Computed values

PET-OMAD-S (machine-learned potential) predicts that Na4MgCd (I422) has a C44 of 6.77 GPa.

EAM (force field) gives hcp Co a C44 of 65.09 GPa, an isotropic Poisson ratio (VRH) of 0.342, a polycrystalline P-wave velocity of 5.621 km/s, a polycrystalline shear wave velocity of 2.754 km/s and an elastic-constant Debye temperature T_D of 412.4 K. Experiment gives Co (P63/mmc) a C44 of 75.3 GPa (hcp, single crystal, 298 K), a Poisson's ratio of 0.32 (single crystal, Voigt-Reuss average of measured single-crystal constants), a longitudinal speed of sound of 5.73 km/s (polycrystal), a transverse speed of sound of 3037 m/s (hcp, polycrystal) and a Debye temperature of 385 K (hexagonal, mean value).

PET-OMat-S (machine-learned potential) predicts that Li2HgPb (P6_3/mmc) has a C44 of 6.82 GPa and an isotropic Poisson ratio (VRH) of 0.399.

PET-OMat-S (machine-learned potential) gives PbSi9 (I-4) a C44 of 62.30 GPa, an isotropic Poisson ratio (VRH) of 0.230, a polycrystalline P-wave velocity of 6.447 km/s, a polycrystalline shear wave velocity of 3.818 km/s and an elastic-constant Debye temperature T_D of 449.7 K.

MACE-MPA-0 (machine-learned potential) gives Cs2CuBiCl6 (P4/mmm) a C44 of 9.79 GPa, an isotropic Poisson ratio (VRH) of 0.280, a polycrystalline P-wave velocity of 2.833 km/s, a polycrystalline shear wave velocity of 1.565 km/s and an elastic-constant Debye temperature T_D of 163.4 K.

MACE-MPA-0+D3(BJ) (machine-learned potential) gives Hf2ZrSSe5 (P3m1) a C44 of 10.55 GPa.

PET-MAD-S 1.6 (machine-learned potential) predicts that Al6N5P (P3m1) has a C44 of 88.76 GPa, an isotropic Poisson ratio (VRH) of 0.265, an empirically estimated Vickers hardness of 13.72 GPa, a polycrystalline P-wave velocity of 9.558 km/s, a polycrystalline shear wave velocity of 5.401 km/s and an elastic-constant Debye temperature T_D of 788.4 K.

SevenNet-l3i5 (machine-learned potential) predicts that Sc2InGaO6 (P-6m2) has a C44 of 75.18 GPa, an isotropic Poisson ratio (VRH) of 0.336, a polycrystalline P-wave velocity of 7.029 km/s, a polycrystalline shear wave velocity of 3.494 km/s and an elastic-constant Debye temperature T_D of 504.6 K.

Stillinger-Weber (force field) gives Hg5Se2Te3 (R3m) a C44 of 14.20 GPa, an isotropic Poisson ratio (VRH) of 0.345, a polycrystalline P-wave velocity of 2.856 km/s, a polycrystalline shear wave velocity of 1.388 km/s and an elastic-constant Debye temperature T_D of 147.2 K.

PET-OMAD-S (machine-learned potential) gives MgZn2N2 (P-3m1) a C44 of 73.86 GPa, an isotropic Poisson ratio (VRH) of 0.308, a polycrystalline P-wave velocity of 6.231 km/s, a polycrystalline shear wave velocity of 3.284 km/s and an elastic-constant Debye temperature T_D of 494.9 K.

PET-OMat-S (machine-learned potential) gives RuFe3Sn4 (R3) a C44 of 36.42 GPa, an isotropic Poisson ratio (VRH) of 0.293, a polycrystalline P-wave velocity of 3.869 km/s, a polycrystalline shear wave velocity of 2.091 km/s and an elastic-constant Debye temperature T_D of 269.1 K.

MACE-MPA-0 (machine-learned potential) predicts that MoFeCo3Cu3 (P-4m2) has a C44 of 107.8 GPa.

MACE-MPA-0+D3(BJ) (machine-learned potential) predicts that Janus SnSSe (P3m1) has a C44 of 9.24 GPa and an isotropic Poisson ratio (VRH) of 0.249.

DFT-r2SCAN predicts that MgZr2N3Cl (P4/mmm) has a C44 of 20.47 GPa and an isotropic Poisson ratio (VRH) of 0.319.

SevenNet-l3i5 (machine-learned potential) gives Li2BiNbO6 (P4/m) a C44 of 43.33 GPa.

MACE-MPA-0 (machine-learned potential) predicts that In2GaSb3 (P3m1) has a C44 of 16.74 GPa, an isotropic Poisson ratio (VRH) of 0.304, an empirically estimated Vickers hardness of 2.942 GPa, a polycrystalline P-wave velocity of 3.575 km/s, a polycrystalline shear wave velocity of 1.898 km/s and an elastic-constant Debye temperature T_D of 194.9 K.

PET-OMat-S+D3(BJ) (machine-learned potential) predicts that SrGaGeH (P3m1) has a C44 of 45.07 GPa, an isotropic Poisson ratio (VRH) of 0.178, a polycrystalline P-wave velocity of 4.633 km/s, a polycrystalline shear wave velocity of 2.900 km/s and an elastic-constant Debye temperature T_D of 358.4 K.

MACE-MPA-0+D3(BJ) (machine-learned potential) gives In2TeSe (R3m) a C44 of 7.56 GPa and an isotropic Poisson ratio (VRH) of 0.294.

optB88-vdW predicts that Ag (Fm-3m) has a C44 of 47.73 GPa, an isotropic Poisson ratio (VRH) of 0.372, a polycrystalline P-wave velocity of 3.649 km/s, a polycrystalline shear wave velocity of 1.649 km/s and an elastic-constant Debye temperature T_D of 212.0 K. When it is measured, the C44 is 46.1 GPa (single crystal), the Poisson's ratio is 0.37 (fcc), the longitudinal speed of sound is 3600 m/s (typical value), the transverse speed of sound is 1610 m/s (298 K) and the Debye temperature is 225 K (bulk).

PET-MAD-S 1.6 (machine-learned potential) gives AuCu2AsTe4 (P-42m) a C44 of 10.18 GPa.

DFT-r2SCAN predicts that GaBSb2 (P-4m2) has a C44 of 59.85 GPa, an isotropic Poisson ratio (VRH) of 0.219, an empirically estimated Vickers hardness of 7.548 GPa, a polycrystalline P-wave velocity of 4.895 km/s, a polycrystalline shear wave velocity of 2.936 km/s and an elastic-constant Debye temperature T_D of 339.1 K.

MACE-MPA-0 (machine-learned potential) gives Bi5Sb3 (R3m) a C44 of 12.30 GPa, an isotropic Poisson ratio (VRH) of 0.349, a polycrystalline P-wave velocity of 2.373 km/s, a polycrystalline shear wave velocity of 1.142 km/s and an elastic-constant Debye temperature T_D of 116.4 K.

PET-OMAD-S (machine-learned potential) gives K4PI (R-3m) (remark: doubtful: differences from other cells or methods may come from unequal k-meshes, smearings or other settings) a C44 of 7.25 GPa.

MACE-MPA-0+D3(BJ) (machine-learned potential) predicts that YGa2AlO6 (R3) has a C44 of 72.41 GPa, an isotropic Poisson ratio (VRH) of 0.302, a polycrystalline P-wave velocity of 6.987 km/s, a polycrystalline shear wave velocity of 3.721 km/s and an elastic-constant Debye temperature T_D of 567.9 K.

PBE+D3 predicts that Ag2FBr (P4/nmm) (remark: doubtful: the cell is unstable against strain in DFT) has a C44 of 3.97 GPa, an isotropic Poisson ratio (VRH) of 0.410, a polycrystalline P-wave velocity of 2.932 km/s, a polycrystalline shear wave velocity of 1.146 km/s and an elastic-constant Debye temperature T_D of 142.1 K.

SevenNet-0 (machine-learned potential) predicts that ZnHfO3 (R3c) has a C44 of 70.21 GPa, an isotropic Poisson ratio (VRH) of 0.326, a polycrystalline P-wave velocity of 5.821 km/s, a polycrystalline shear wave velocity of 2.960 km/s and an elastic-constant Debye temperature T_D of 433.4 K.

DFT (LDA) gives InSbSTe2 (R3m) (remark: doubtful: the cell is unstable against strain in DFT) a C44 of 6.78 GPa and an isotropic Poisson ratio (VRH) of 0.395.

MACE-MPA-0 (machine-learned potential) predicts that CdZn5S3Se3 (P3m1) has a C44 of 21.65 GPa.

SevenNet-0+D3(BJ) (machine-learned potential) gives MgSiNSb (P3m1) (remark: doubtful: it relaxed to a cell whose proportions differ from the given one's by over 8%) a C44 of 11.77 GPa.

MACE-MPA-0 (machine-learned potential) predicts that CoCuPt (P6_3/mmc) has a C44 of 14.87 GPa.

PET-MAD-S 1.6 (machine-learned potential) predicts that Sn3C2Ge (P3m1) has a C44 of 40.30 GPa.

PET-MAD-S 1.6+D3(BJ) (machine-learned potential) gives wurtzite GaP a C44 of 41.95 GPa, an isotropic Poisson ratio (VRH) of 0.244, an empirically estimated Vickers hardness of 7.717 GPa, a polycrystalline P-wave velocity of 5.999 km/s, a polycrystalline shear wave velocity of 3.491 km/s and an elastic-constant Debye temperature T_D of 425.2 K. As measured, GaP (F-43m) has a Poisson's ratio of 0.31 (single crystal), a longitudinal speed of sound of 6.32 km/s (298 K), a transverse speed of sound of 3.75 km/s and a Debye temperature of 444 K (from elastic constants). As measured, GaP (sphalerite, F-43m) has a Vickers hardness of 940 kgf/mm² (50 g load, square pyramid).